demicheleite-(I) (bismuth sulfoiodide) (Pnma) by LDA => energy of formation -0.61 eV/atom; vs experimental value: formation enthalpy = -121.7 kJ/mol (powder, 298 K, EMF of concentration cells)
CuAu-ordered InGaSb2 (P-4m2) by PBEsol => volume 31.4 Å³/atom
LaYAlGaO6 (R3), Zn substituting for Al, 1 in 4 by r2SCAN => net spin moment of the cell 0.997 μB, largest spin moment on one atom 0.098 μB
monoclinic SnPtS2Se2 (C2/m) by rev-vdW-DF2 (remark: doubtful: it includes the strain energy of another functional's geometry) => energy of formation -0.37 eV/atom
fcc gold by optB88-vdW => density of states within about 0.2 eV of the Fermi level 0.292 states/eV per atom, mean Fermi velocity 13.32 10⁵ m/s
monoclinic NbMnGe4 (C2/m), (100) surface, 16.8 Å thick film by PBE => net moment 0.31 μB/atom
monoclinic RuCoNi2 (Cm) by WC => net moment 0.52 μB/atom
cubic EuPd2 (Fd-3m) by PBEsol => lattice constant a 7.663 Å; vs experimental value: a = 7.763 Å
H-lanthanum borate (P21/m), (010) surface, 10.3 Å thick film by PBE => surface energy 0.98 J/m2
rhombohedral SnCdTe2 (R-3m), (11-20) surface, 8.9 Å thick film by PBE => calculated band gap 0.36 eV
rhombohedral rubidium hexafluoroantimonate (R-3), (11-20) surface, 3.9 Å thick film by HSEsol => calculated band gap 7.98 eV
CrB-type CaSi (Cmcm), (100) surface, 13.5 Å film by LDA => work function 3.61 eV
FeNiB (Ima2), (010) surface, 10.0 Å film by MACE-MPA-0 (machine-learned potential) => surface energy 3.05 J/m2
bcc iron, (001) surface, 14.2 Å thick film by PBE => net moment 2.44 μB/atom
NbWS3Te (P3m1) by PBEsol (remark: doubtful) => density of states within about 0.4 eV of the Fermi level 0.481 states/eV per atom
orthorhombic TiVSi4 (Amm2), (010) surface, 8.7 Å thick film by r2SCAN => surface energy 1.88 J/m2